DFT results

Crystal	Space group	System	measured	Method	Computed band gap [eV]
Li7In	P-1, No. 2	-	-	HISS	0.0
Al5P2AsSb2	Imm2, No. 44	1.5 GPa	-	HSE06	1.5
Cs2KVCl6	Fm-3m, No. 225	-	-	r2SCAN	0.0
Ir4Rh4Zn4MgAl3	P-42m, No. 111	-	-	HSE06	0.0
Y4BSeS2	P2/m, No. 10	-	-	r2SCAN	0.0
AgAl3Bi2Se2	P-4m2, No. 115	1 GPa	-	HSE06	0.4
Hf5FeZn4	P4/mmm, No. 123	-	-	HSE06	0.0
Mg2ScHg	I4/mmm	-	-	HSE06	0.0
NaLi2AcP2	P-3m1, No. 164	+1.6% uniaxial strain parallel to [0001]	-	WC	0.8
AlBN2	P3m1	+0.75% biaxial strain in the (0001) plane	-	GW (G₀W₀@PBE)	5.7
CaBePH	P3m1, No. 156	-	-	HSEsol	1.7
LaTaN2O	Fmmm, No. 69	+1.5% equibiaxial strain in (100), other strain components zero	unstrained LaTaN2O (alloy, C2/m): band gap = 1.9 eV (optical measurement)	MS-B86bl	0.8
NiCo2Ir2ZnGa2	P4mm, No. 99	-	-	HISS	0.0
Ga8AsP3Sb4	C2, No. 5	-	-	HSE06	1.4
SrBF5	Pmn21, No. 31	-	-	WC	7.8
MoRh5	Cmmm, No. 65	-	-	HSE06	0.0